DFT results

PBEsol gives tetragonal AlNaI4 in I-4 a volume of 45.3 Å³ per atom. Experiment gives AlNaI4 (Pnma) a volume of 41.29 Å³/atom (diffraction).